Benchmark for CoC8O4F4·4H2O (P-1)

Volume
- calculated, r2SCAN+U+rVV10: 9.25 Å³/atom
- expt.: 9.97 Å³/atom (293 K, diffraction)